Simulation summary

## monoclinic AlB₅N₄P₂ [Cm]
DFT-PBEsol results
formation energy from the elements: -0.56 eV per atom

## K3Cl2Br [I4/mmm], +3% uniaxial strain along [110], other dimensions held
DFT-PBEsol results
minimum optical phonon frequency ω_min at the Γ point (imaginary modes negative): 40.05 cm⁻¹

## trigonal GaAl₂PAs₂ [P3m1], uniaxial strain ∥ [0001]: +0.5%
DFT-PBEsol results
lattice constant a: 3.960 Å
c lattice constant: 9.747 Å
crystal density: 3.820 g/cm^3
⟨d_NN⟩: 2.414 Å
minimum first-shell distance around Al: 2.381 Å
longest Al–neighbour distance in the first coordination sphere: 2.465 Å

## orthorhombic Cr₃GeO₈ [Pmmm], at the lattice parameters of Cr₃SiO₈
DFT-PBE results
D(E) averaged from about 0.4 eV below to about 0.4 eV above E_F: 0.306 states/eV per atom
spin polarisation of the electronic states near the Fermi level: 99.04 %
largest atomic spin magnetic moment: 1.737 μB

## AlN, (11-20) in-plane biaxial strain of +1.6%
PBE+D3 results
atomic volume: 10.8 A^3/atom
measured: unstrained AlN (P63mc): volume 10.43 Å³/atom (diffraction)

## β-GaN, (110) in-plane biaxial strain of -1.2%
DFT-PBE results
strain energy per atom: 4.047 meV atom⁻¹
⟨σ_∥⟩ (tension positive): -4.596 GPa

## cubic Cs₂SnBr₆ [Fm-3m], at the lattice parameters of Cs₂SnI₆
rVV10 results
remark: without LO-TO splitting
ω_max(Γ): 181 cm⁻¹

## rhombohedral Ga₃AlO₆ [R3]
DFT (LDA) results
formation energy from the elements: -2.44 eV per atom

## Ga2NAs [P-4m2]
PET-OMat-S (machine-learned potential) results
formation energy from the elements: -0.16 eV per atom

## LaY3Pt4Bi4 [Cm], +2.4% biaxial strain in the (001) plane, other dimensions held
DFT-PBEsol results
strain energy per atom: 18.47 meV atom⁻¹
⟨σ_∥⟩ (tension positive): 4.668 GPa

## monoclinic CuAlMo₂Se₈ [P2]
DFT-PBE results
atomic volume: 20.7 A^3/atom

## PbO₂, free-standing 2D crystal
DFT-PBE results
⟨d_NN⟩: 2.241 Å
thickness d from the bottommost to the topmost atom: 2.128 Å
lattice constant a: 3.416 Å
average distance from the Pb site to its 6 nearest neighbors: 2.241 Å

## TaVS5 [I4mm], at 0.5 GPa
DFT-PBE results
relative volume variation: -0.954 %

## NaMgF3 [Cmcm], started as Cmcm
PBEsol+D3 results
computed lowest direct band-gap energy E_dir: 6.700 eV

## tetragonal ZnCdPbO₃ [P4mm]
r²SCAN+rVV10 results
D(E) averaged from about 0.4 eV below to about 0.4 eV above E_F: 0.043 states/eV per atom

## RbBr [Pm-3m], +4.5% shear strain between [001] and [110]
DFT (LDA) results
ε_s: 6.9
measured: unstrained RbBr (Fm-3m): static permittivity 5 (at 2 MHz)

## trigonal CaZrMoO₆ [P312]
DFT-PBE results
atomic volume: 13.9 A^3/atom

## tetragonal HfTiS₄ [P-4m2]
DFT-HSE06 results
computed energy band gap: 1.08 eV

## cubic NaAg₂ [Fd-3m]
DFT-r2SCAN results
minimum optical phonon frequency ω_min at the Γ point (imaginary modes negative): 59.19 cm⁻¹

## zinc-blende AlP [F-43m], on the lattice of GaP
DFT-PBEsol results
G_H: 45.90 GPa
Young's modulus (Voigt–Reuss–Hill average): 118.2 GPa
elastic constant C11: 133.6 GPa
elastic constant C12: 72.22 GPa
elastic constant C44: 60.13 GPa

## Ga2AlPAs2 [I-4m2], +3% biaxial strain in the (001) plane
DFT-PBE results
minimum optical phonon frequency ω_min at the Γ point (imaginary modes negative): 83.06 cm⁻¹

## orthorhombic SnSi₅ [Imm2], (001) in-plane biaxial strain of -2%
DFT-PBEsol results
atomic volume: 21.6 A^3/atom

## tetragonal HfTi₃O₈ [P-4m2], at the lattice parameters of HfZr₃O₈
DFT-PBEsol results
minimum optical phonon frequency ω_min at the Γ point (imaginary modes negative): -163.9 cm⁻¹
average high-frequency dielectric constant: 7.800

## hexagonal IrPd₃ [P-6m2], pressurized to 2 GPa
DFT (LDA) results
lattice constant a: 2.696 Å
c lattice constant: 17.73 Å
crystal density: 15.22 g/cm^3
⟨d_NN⟩: 2.688 Å

## SnGeSb₄Te₈, free-standing 2D crystal, under an in-plane biaxial strain of +2%
DFT-PBEsol results
remark: doubtful: the gap is so narrow that the bands may be inverted
hole conductivity effective mass (directional harmonic mean): 0.390 m0

## SnSe₂, free-standing 2D crystal, under an in-plane biaxial strain of +2.4%
DFT-PBE results
strain energy per atom: 10.58 meV atom⁻¹
mean normal membrane stress (tension positive): 1.562 N/m

## Ba2TiSnO6 [P4/mmm], at 6 GPa
DFT-PBE results
relative volume variation: -3.644 %

## LaYAl2O6 [Imm2], +1.8% shear strain between [001] and [100]
PET-OMAD-S (machine-learned potential) results
strain energy per atom: 0.811 meV atom⁻¹
shear stress component: 1.366 GPa

## CdHg2ZnS4 [Amm2], +4.5% biaxial strain in the (100) plane
DFT-PBEsol results
lattice constant a: 3.881 Å
b-axis lattice constant: 8.495 Å
c lattice constant: 12.01 Å
crystal density: 5.930 g/cm^3
⟨d_NN⟩: 2.475 Å
minimum first-shell distance around S: 2.400 Å

## rhombohedral InGa₃P₄ [R3m], (0001) in-plane biaxial strain of +1.5%
DFT-PBEsol results
remark: without LO-TO splitting
ω_max(Γ): 372 cm⁻¹

## trigonal CdZnS₂ [P3m1]
PET-OMAD-S+D3(BJ) (machine-learned potential) results
atomic volume: 21.3 A^3/atom

## ThGe2 [I41/amd]
DFT-PBEsol results
atomic volume: 22.2 A^3/atom